{"formula": "tetragonal HfNiC2", "sg": "P4/nmm", "xc": "GGA-PBEsol", "formation energy from the elements [eV per atom]": -0.34}
{"formula": "Au3InSb2", "sg": "Cmcm", "xc": "PET-OMAD-S (machine-learned potential)", "formation energy from the elements [eV per atom]": -0.10}
{"formula": "ZnPo", "sg": "P63mc", "case": "+1% biaxial strain in the (0001) plane", "xc": "SG4", "volume [Å³/atom]": 31.3, "experimental value": "unstrained ZnPo (F-43m): volume 31.39 Å³/atom (diffraction)"}
{"formula": "orthorhombic aluminum titanate (Al2TiO5)", "sg": "Pnnm", "case": "pressurized to 20 GPa", "xc": "GGA-PBEsol", "calculated smallest direct gap [eV]": 3.831}
{"formula": "PrAlH6", "sg": "R-3m", "xc": "GGA-PBEsol", "volume [Å³/atom]": 8.7}
{"formula": "hexagonal molybdenum monocarbide (MoC)", "sg": "P6_3/mmc", "xc": "HSE06", "calculated band gap Eg [eV]": 0.00, "experimental value": "MoC (phase not stated): band gap 0 eV (a metal, no gap)"}
{"formula": "Y4CdAuZn2", "sg": "Pmm2", "xc": "r²SCAN", "volume [Å³/atom]": 23.5}
{"formula": "LuBiH2O2S2", "sg": "Pm", "case": "on the lattice of YLuH2O2S2", "xc": "HSE06", "calculated band gap Eg [eV]": 2.66}
{"formula": "Cu3Au-type MnPt3", "xc": "BLYP", "electronic DOS in a window of about ±0.2 eV centered on the Fermi energy [states/eV per atom]": 0.885, "mean Fermi velocity ⟨vF⟩ [10⁵ m/s]": 3.725, "near-EF spin polarization [%]": 10.80, "isotropic shear modulus μ (Hill approximation) [GPa]": 57.11, "VRH Young's modulus [GPa]": 153.9, "C11 [GPa]": 221.9}
{"formula": "P2Se3", "sg": "P-3m1", "xc": "rev-vdW-DF2", "volume [Å³/atom]": 21.3}
{"formula": "Mn3N2", "sg": "I4/mmm", "xc": "r²SCAN", "remark": "not the ground state", "magnetic moment [μB per atom]": 1.78}
{"formula": "hexagonal La3IrNi2Pb3", "sg": "P-62m", "xc": "r2SCAN-L", "calculated band gap Eg [eV]": 0.00}
{"formula": "WMo2Si2C5", "sg": "P3m1", "xc": "r²SCAN", "unit cell dimension a [angstrom]": 3.114, "cell parameter along the c axis [angstrom]": 14.05, "volumetric mass density [g cm⁻³]": 6.921, "mean nearest-neighbour distance [angstrom]": 1.934}
{"formula": "PtO2", "sg": "Pa-3", "case": "-1.2% biaxial strain in the (111) plane", "xc": "MACE-MPA-0 (machine-learned potential)", "volume [Å³/atom]": 10.3}
{"formula": "RuPdAs", "sg": "F-43m", "xc": "WC", "remark": "doubtful: it includes the strain energy of another functional's geometry", "formation energy from the elements [eV per atom]": -0.09}
{"formula": "MnCuZn6", "sg": "P4/mmm", "case": "+3% biaxial strain in the (001) plane, other dimensions held", "xc": "PET-OMat-S (machine-learned potential)", "ΔE vs. the undeformed cell [meV/atom]": 14.78, "half-trace of the in-plane stress tensor (compression negative) [GPa]": 5.189}
{"formula": "hexagonal CmCl3", "sg": "P6_3/m", "xc": "HSE06", "calculated band gap Eg [eV]": 5.44}
{"formula": "hexagonal niobium monosulfide (NbS)", "sg": "P-6m2", "case": "uniaxial [1-100] strain of -0.75%", "xc": "SCAN+rVV10", "volume [Å³/atom]": 15.4, "experimental value": "unstrained NbS (P-6m2): volume 15.55 Å³/atom (diffraction)"}
{"formula": "rhombohedral TiNb2Ru4Al", "sg": "R-3m", "xc": "GGA-PBEsol", "remark": "without LO-TO splitting", "ω_max(Γ) [cm⁻¹]": 308}
{"formula": "V2W3O12", "sg": "Pbcn", "xc": "GGA-PBEsol", "remark": "without LO-TO splitting", "ω_max(Γ) [cm⁻¹]": 963}
{"formula": "cubic Ta3Ni", "sg": "Pm-3n", "case": "fixed Ta3Ru cell", "xc": "GGA-PBEsol", "Poisson's ratio from the Hill-averaged bulk and shear moduli": 0.288, "longitudinal wave velocity of the polycrystalline aggregate [km s⁻¹]": 4.515, "transverse wave speed cT in a polycrystalline solid [km s⁻¹]": 2.466, "Debye temperature from elastic constants [K]": 320.5}
{"formula": "monoclinic Au8Zn2Cd", "sg": "C2/m", "xc": "r²SCAN", "formation energy from the elements [eV per atom]": -0.15}
{"formula": "cubic NbRuCoGa", "sg": "F-43m", "xc": "GGA-PBEsol", "volume [Å³/atom]": 13.7}
{"formula": "tetragonal Zr4CrC2N3", "sg": "I4mm", "xc": "HSEsol", "remark": "not the ground state", "electronic DOS in a window of about ±0.2 eV centered on the Fermi energy [states/eV per atom]": 0.186, "near-EF spin polarization [%]": 0.51, "maximum local spin moment [μ_B]": 2.595}